## MnZn (Pm-3m, no. 221)
WC results
calculated energy gap: 0.00 eV

## AgTlI$_{2}$ (I4/mcm, no. 140), -0.5% biaxial strain in the (001) plane
LDA (VWN) results
calculated energy gap: 1.22 eV

## CdZnTe$_{2}$ (P4/mmm, no. 123)
DFT (PBE) results
calculated energy gap: 0.00 eV

## Zn$_{4}$SnSiO$_{8}$ (C2/m, no. 12)
HSE06@PBE results
calculated energy gap: 3.24 eV

## PbCdBr$_{4}$, sheet, -0.5% biaxial strain in its plane
HSE06 hybrid DFT results
calculated energy gap: 4.03 eV

## Sn$_{3}$Ge$_{4}$Si$_{3}$ (Cm, no. 8), -1.6% biaxial strain in the (100) plane
DFT (PBE) results
calculated energy gap: 0.00 eV

## Ga4P3As (Amm2), at 6 GPa
PBE0@PBE results
calculated energy gap: 2.59 eV
measured: GaP0.75As0.25 (alloy, F-43m): band gap = 2.12 eV (300 K, indirect, single-crystal epitaxial film, optical measurement)

## CGeSi$_{4}$ (Imm2, no. 44), -3% uniaxial strain along [100]
WC results
calculated energy gap: 0.00 eV

## In2SeS (R3m)
PBE+D3(BJ) results
calculated energy gap: 0.55 eV

## β-Li$_{3}$PO$_{4}$ (Pmn2$_{1}$, no. 31)
RPBE results
calculated energy gap: 5.70 eV
measured: Li3PO4 (Pnma): optical gap = 8.16 eV (single crystal, 293 K, optical absorption edge at K = 100 cm-1)

## Ge$_{5}$Si (P-3m1, no. 164), -1% biaxial strain in the (0001) plane
GFN1-xTB (tight binding) results
calculated energy gap: 0.00 eV

## Sr$_{2}$OF$_{2}$ (Cmmm, no. 65)
DFT-LDA results
calculated energy gap: 2.62 eV

## Ga$_{3}$AlO$_{6}$ (Cm, no. 8), +1.5% uniaxial strain along [001]
PBE+D3 results
calculated energy gap: 2.29 eV
measured: Al0.5Ga1.5O3 (alloy, monoclinic beta, C2/m): band gap = 5.15 eV (film, XPS energy loss onset)

## MnFe$_{3}$ (Pm-3m, no. 221), +1.5% biaxial strain in the (001) plane
DFT (PBE) results
remark: doubtful
calculated energy gap: 0.00 eV

## α-CaF$_{2}$
PW91 results
calculated energy gap: 7.21 eV
measured: band gap = 12.0 eV (approximate value)

## NbSe$_{2}$F (Amm2, no. 38), at 8 GPa
DFT (PBEsol) results
calculated energy gap: 0.00 eV

## SnSe2, sheet
DFT (PBEsol) results
calculated energy gap: 0.73 eV

## Sr$_{3}$NbTi$_{2}$O$_{9}$ (P4/mmm, no. 123), -4.5% biaxial strain in the (001) plane
r2SCAN meta-GGA results
calculated energy gap: 0.00 eV

## Mg4SnN4 (P-43m)
HSEsol results
calculated energy gap: 1.83 eV

## GeSi$_{3}$ (C2/m, no. 12), at 2 GPa
HSEsol results
calculated energy gap: 1.00 eV

## PNb2VO10 (Pm)
HSE06 hybrid DFT results
calculated energy gap: 2.17 eV

## h-MgO (P63/mmc)
HSE06@PBE results
calculated energy gap: 4.87 eV
measured: MgO (phase not stated): band gap = 7.8 eV (bulk value, approximate)

## Al$_{3}$PAs$_{2}$ (I-4m2, no. 119)
LDA (VWN) results
calculated energy gap: 1.39 eV

## tetragonal perovskite PbTiO$_{3}$
B3LYP results
calculated energy gap: 3.24 eV

## Si$_{4}$Ge$_{5}$C (R3m, no. 160)
DFT (PBEsol) results
calculated energy gap: 0.00 eV

## Al4PAs3 (Pmm2)
GW (G₀W₀@PBE) results
calculated energy gap: 1.98 eV

## BaSrBi (Imm2)
AM05 results
calculated energy gap: 0.00 eV

## BaS$_{2}$ (C2/c, no. 15)
WC results
calculated energy gap: 1.22 eV
measured: BaS2 (C2/c): optical gap = 2.7 eV (give or take 0.1, taken as an indirect gap, at room temperature, from a Tauc plot of transmittance, on a polycrystalline film)

## Cu$_{2}$FeSnS$_{4}$ (Fmm2, no. 42)
r2SCAN meta-GGA results
calculated energy gap: 0.22 eV
measured: Cu2FeSnS4 (I-42m): optical gap = 1.33 eV (powder, solvothermal spheres 0.4-0.6 um, approximate value)

## NaICl$_{2}$ (R-3m, no. 166)
DFT (PBE) results
calculated energy gap: 1.95 eV

## ScYGa$_{2}$N$_{4}$ (Pm, no. 6)
HSE06 hybrid DFT results
calculated energy gap: 2.95 eV

## ZrSi$_{2}$O$_{6}$ (C222, no. 21), +4.5% biaxial strain in the (001) plane
PBE0@PBE results
calculated energy gap: 7.29 eV